LDA run on rhombohedral La₂GeBr₂ [R3̄m] (remark: doubtful) finished: hole eff. mass (directional harmonic avg.) = 0.788 m_0
PBE run on tetragonal Be₁₂Pt [I4/mmm], +2.25% uniaxial strain along [001] finished: mean density of states in a window of roughly ±0.4 eV centred on EF = 0.155 states/eV per atom, E_strain = 3.858 meV/atom, uniaxial normal stress (compression negative) = 6.282 GPa
PBEsol run on hexagonal ordered WGe₀.₅Si₀.₅ [P6̄m2] finished: mean density of states in a window of roughly ±0.2 eV centred on EF = 0.324 states/eV per atom, average vF = 4.694 10⁵ m/s, Voigt–Reuss–Hill shear modulus = 116.5 GPa, Hill Young's modulus EH = 297.7 GPa, elastic stiffness c11 = 298.8 GPa, elastic stiffness c12 = 139.8 GPa
PBE run on orthorhombic HoNiPb [Pnma] finished: formation energy per atom = -0.4 eV per atom
GFN1-xTB (tight binding) run on monoclinic ZrS₃ [P2₁/m] (remark: doubtful: it relaxed to a cell whose proportions differ from the given one's by over 8%; without LO-TO splitting) finished: highest Γ-point phonon frequency = 478 cm-1 [experimental value: highest zone-centre phonon 527 cm⁻¹ (298 K, Ag mode, Raman)]
PBEsol run on tetragonal ordered In₀.₂₅Ga₀.₂₅Al₀.₅N [P4̄2m], +2.25% shear strain between [110] and [001] finished: static dielectric constant κ = 10
revPBE run on trigonal Bi₂Se [P3̄m1], +3% biaxial strain in the (10-10) plane (remark: doubtful) finished: mean density of states in a window of roughly ±0.4 eV centred on EF = 0.456 states/eV per atom
HSE06@PBE run on orthorhombic ordered W₀.₅Mo₀.₅O₃ [Pmm2] finished: calculated electronic band gap = 1.8 eV
PBE+U run on Ag2Ni5Ge4O14 [P-1] finished: maximum local spin moment = 1.800 Bohr magnetons
PET-MAD-S 1.6 (machine-learned potential) run on rhombohedral ordered Cd₀.₅Hg₀.₅Se₀.₅Te₀.₅ [R3m], +3% biaxial strain in the (0001) plane (remark: without LO-TO splitting) finished: highest Γ-point phonon frequency = 152 cm-1
PBEsol run on tetragonal ZrPCl [P4̄m2] finished: formation energy per atom = -0.9 eV per atom
PBEsol run on hexagonal TiMoRu₆ [P6̄m2], -0.8% biaxial strain in the (11-20) plane finished: mean density of states in a window of roughly ±0.2 eV centred on EF = 1.226 states/eV per atom, E_strain = 2.803 meV/atom, average in-plane stress (tensile positive) = -3.867 GPa
PBE run on PbCdSeTe [R3m], at 4 GPa finished: wavenumber of the lowest-lying optical phonon at the Brillouin zone centre (negative if imaginary) = 68.07 cm-1
PBE run on GeBi2SeTe3 [Imm2] finished: volumetric mass density = 6.513 g/cm^3, average nearest-neighbor distance = 2.844 angstrom, unit-cell parameter a = 6.066 angstrom, unit-cell parameter b = 6.239 angstrom, c lattice constant = 12.83 angstrom, mean distance between the Bi site and its first-shell neighbors = 3.093 angstrom
PBEsol run on cubic perovskite CsCaCl₃ [Pm3̄m] finished: calculated direct gap Eg,dir = 5.557 eV
r2SCAN run on orthorhombic CuAl₅ [Amm2] finished: mean density of states in a window of roughly ±0.2 eV centred on EF = 0.371 states/eV per atom
PBE run on fluorite CdF₂ [Fm3̄m], +1.6% biaxial strain in the (111) plane finished: unit-cell parameter a = 5.512 angstrom, volumetric mass density = 5.971 g/cm^3, average nearest-neighbor distance = 2.338 angstrom, shortest F–neighbor distance in the first coordination shell = 2.338 angstrom, maximum distance from F to its first-shell neighbors = 2.403 angstrom, relative change in the (111) interplanar spacing = -2.112 % [experimental value: unstrained CdF2 (Fm-3m): density 6.382 g/cm³ (293 K, given as specific gravity); unstrained CdF2 (fluorite, Fm-3m): a = 5.4 Å (298 K)]
HSEsol run on rhombohedral KRbSn₂O₃ [R3̄m] finished: calculated electronic band gap = 1.9 eV
SevenNet-0+D3(BJ) (machine-learned potential) run on BCT-ZnO finished: formation energy per atom = -1.4 eV per atom [experimental value: ZnO (P63mc): formation enthalpy -350.46 kJ/mol (single crystal, 298.15 K, calorimetry)]
r2SCAN run on orthorhombic Zn₃PAs [Cmme] finished: mean density of states in a window of roughly ±0.2 eV centred on EF = 0.123 states/eV per atom
PBE+D3(BJ) run on rhombohedral GaS [R3̄m] finished: cell volume per atom = 22 A^3/atom [experimental value: GaS (P63/mmc): volume 21.57 Å³/atom (diffraction)]
PBE+D3 run on AlPS2Te2 [C2] finished: cell volume per atom = 30 A^3/atom
HSE06 run on SiGe3 [P3m1] finished: calculated direct gap Eg,dir = 0.527 eV
PBE run on SnPtSe4, sheet, +2.4% uniaxial strain in its plane, at right angles to a shortest lattice vector finished: valence band maximum below the vacuum level = 5.5 eV